crystal & symmetry & system & experimental value & theory & remark & result \\
\hline
GaZr$_2$ & I4/mcm & (100) surface, 13.2 Å thick layer & - & DFT-PBEsol & - & work function 3.23 eV \\
elpasolite Cs2KScCl6 & Fm-3m & (110) surface, 11.7 Å film & - & DFT (LDA) & - & ionization potential 6.72 eV \\
BeHg$_2$Te$_5$Zn$_2$ & R3m & - & - & PET-MAD-S 1.6+D3(BJ) (machine-learned potential) & - & elastic constant C44 17.64 GPa \\
NaCl-type BaTe & - & (110) surface, 9.8 Å thick layer & - & PET-OMAD-S+D3(BJ) (machine-learned potential) & - & surface energy 0.70 J/m² \\
Ir$_2$La & Fd$\bar{3}$m & - & - & PW91 & - & density of states within about 0.4 eV of the Fermi level 0.682 states/eV per atom \\
In2GaAl2As5 & Cm & neutral Ga-on-Al antisite (site 2 of 2), 30-atom cell & - & optB88-vdW & - & computed gap between filled and empty levels 0.170 eV \\
AlNbRu$_2$ & P4/mmm & - & - & MACE-MPA-0 (machine-learned potential) & - & bulk modulus 262 GPa \\
ordered Hf$_{0.4}$Zr$_{0.2}$Ti$_{0.4}$N & R$\bar{3}$m & carbon-on-nitrogen substitution (CN) (next to 6 Hf), C doping level: 20% & - & SCAN & - & density of states within about 0.4 eV of the Fermi level 0.333 states/eV per atom \\
ClOV & Pmmn & atomically thin sheet, 2-layer & - & r2SCAN+D3(BJ) & - & cleavage energy 0.26 J/m² \\
SnGeSeS3 & Pm & - & - & PET-OMAD-S (machine-learned potential) & doubtful: it includes the strain energy of another functional's geometry & energy of formation -0.31 eV per atom \\
BiO$_3$Rb & Pm$\bar{3}$m & - & - & DFT-PBE & - & density of states within about 0.4 eV of the Fermi level 0.314 states/eV per atom \\
ordered Ge$_{0.5}$Si$_{0.5}$O$_2$ & P$\bar{4}$2$_1$m & neutral interstitial hydrogen (H$_\text{i}$), supercell size: 24 atoms, reference: pure elements & - & vdW-DF-C09 & doubtful: it includes the strain energy of another functional's geometry & defect formation energy 2.52 eV \\
PdPtSi$_2$ & P2$_1$/m & (010) surface, 3.6 Å thick layer & - & DFT-PBE & - & surface energy 1.14 J/m² \\
cubic GaN & - & (110) surface, 8.0 Å thick layer & bulk GaN (F-43m): band gap 3.28 eV & HSE06@PBE & - & computed band gap 2.55 eV \\
BaF$_4$Sn & P4/nmm & atomically thin sheet, 2-layer & - & DFT-HSE06 & - & computed band gap 4.38 eV \\
α-GeSe & Pnma & atomically thin sheet, 4-layer & GeSe (Pnma): smallest direct gap 1.52 eV (nanostructure, 4 layers, diffuse reflectance) & HSE06@PBE & - & computed smallest direct gap 1.502 eV \\